Calculated properties

PET-OMat-S (machine-learned potential) run on MnFe₃Pd₂Co₂ (space group No. 99) finished: C44 = 99.14 GPa, Poisson's ratio (Voigt–Reuss–Hill average) = 0.317, polycrystalline longitudinal elastic wave velocity vl = 5.338 km/s, transverse elastic wave velocity in the polycrystal = 2.763 km/s, θD^el = 392.6 K
PBE run on Ba₂TiSnO₆ (space group No. 25), uniaxial strain ε = +0.8% along [001] finished: conduction-band effective mass = 0.36 m_e
PBE+D3(BJ) run on Sc₂CuS₃Se (space group No. 187), uniaxial strain ε = +0.75% along [11-20] finished: magnetic moment = 0.05 μ_B/atom
optB88-vdW run on Sc₂TiSiO₇ (space group No. 8), uniaxial strain ε = +0.5% along [100] (remark: doubtful) finished: hole effective mass (harmonic mean over directions) = 4.849 m_e
PBE+D3(BJ) run on In2SbAs (space group P4mm) (remark: without LO-TO splitting) finished: highest phonon wavenumber at q = 0 (without LO–TO splitting) = 160 cm-1
GFN1-xTB (tight binding) run on MoSSe (space group P63mc) (remark: doubtful: it relaxed to a cell whose proportions differ from the given one's by over 8%) finished: C33 = 81.09 GPa, C44 = 5.90 GPa, Poisson's ratio (Voigt–Reuss–Hill average) = 0.302
SevenNet-0 (machine-learned potential) run on CaTiSiO5 (space group C2/c), +1.5% biaxial strain in the (100) plane finished: atomic volume = 12.2 Å^3/atom; vs measured: unstrained CaTiSiO5 (C2/c): volume 11.43 Å³/atom (diffraction)
PBE+D4 run on AgGaSSe (space group No. 156) finished: calculated bandgap = 0.00 eV; vs measured: AgGaSSe (alloy, I-42d): band gap 2.33 eV (nanostructure, UV-vis absorption edge extrapolation)
PBE+U run on EuLuCuS₃ (space group No. 63) finished: formation energy per atom = -1.93 eV atom⁻¹
WC run on ThSb2 (space group P4/nmm) finished: DOS near EF (about ±0.2 eV) = 0.390 states/eV per atom
PBE run on WN (space group P63/mmc), at 8 GPa finished: DOS near EF (about ±0.2 eV) = 0.394 states/eV per atom, average band velocity magnitude at EF = 8.168 10⁵ m/s, ΔH relative to the WC structure type = -110.1 meV/atom
PBEsol run on NbP (space group No. 194) (remark: doubtful) finished: average band velocity magnitude at EF = 3.084 10⁵ m/s
PET-OMat-S+D3(BJ) (machine-learned potential) run on tetragonal BaTiO3 (space group P4mm), -0.8% biaxial strain in the (110) plane finished: strain energy = 1.375 meV/atom, ⟨σ∥⟩ (tension positive) = -2.148 GPa
PBE+D3(BJ) run on 3R-WS₂, uniaxial strain ε = +1% along [0001] finished: calculated bandgap = 0.97 eV; vs measured: unstrained WS2 (3R, R3m): optical gap 2.07 eV
MACE-MPA-0 (machine-learned potential) run on tetragonal perovskite SrRuO₃ (space group No. 140), biaxially strained by -0.8% in the (001) plane finished: atomic volume = 12.5 Å^3/atom; vs measured: unstrained SrRuO3 (Pnma): volume 12.08 Å³/atom (diffraction)
PBEsol run on half-Heusler MgAuSn (space group F-43m), at 3 GPa finished: atomic volume = 21.3 Å^3/atom; vs measured: MgAuSn (F-43m) at ambient pressure: volume 21.95 Å³/atom (diffraction)
r2SCAN run on spinel Co₃O₄ (remark: doubtful: it includes the strain energy of another functional's geometry) finished: formation energy per atom = -1.34 eV atom⁻¹; vs measured: formation enthalpy -910 kJ/mol, or -1.347 eV/atom (298.15 K, emf)
CHGNet 0.3.0 (machine-learned potential) run on C₂Si (space group No. 156), biaxially strained by -3.6% in the (0001) plane finished: strain energy = 34.18 meV/atom, ⟨σ∥⟩ (tension positive) = -19.11 GPa
PBE run on BaSrZr₂O₆ (space group No. 38), applied [100]–[010] shear of +3.38% (remark: doubtful) finished: hole effective mass (harmonic mean over directions) = 1.339 m_e
MACE-MPA-0 (machine-learned potential) run on CaAl₂HfO₆ (space group No. 44) (remark: without LO-TO splitting) finished: highest phonon wavenumber at q = 0 (without LO–TO splitting) = 755 cm-1
HSEsol run on CuBiSbCl (space group No. 156) finished: calculated bandgap = 0.93 eV
PBE run on CsCl-type CsI (space group No. 221) finished: static k value = 9.3; vs measured: static permittivity 6.59
PET-OMat-S (machine-learned potential) run on Li₂ZnTaO₄ (space group No. 187) finished: atomic volume = 11.4 Å^3/atom
PBEsol+D3 run on LiF (space group Fm-3m) finished: calculated bandgap = 9.23 eV; vs measured: band gap 13.6 eV (NaCl structure)